1. orthorhombic WMo (#74), -1.2% uniaxial strain along [010]: EAM (force field) average volume per atom 15.8 Å3/atom
2. akimotoite (magnesium metasilicate): DFT (PBEsol) average volume per atom 8.9 Å3/atom; vs lab value: volume 8.75 Å³/atom (diffraction)
3. 2H-MoTe2 (P63/mmc), +0.75% biaxial strain in the (0001) plane: rev-vdW-DF2 average volume per atom 25.6 Å3/atom; vs lab value: unstrained MoTe2 (P63/mmc): volume 24.96 Å³/atom (diffraction)
4. tetragonal FeNi2 (#139), +1.6% biaxial strain in the (001) plane: SevenNet-0 (machine-learned potential) average volume per atom 10.9 Å3/atom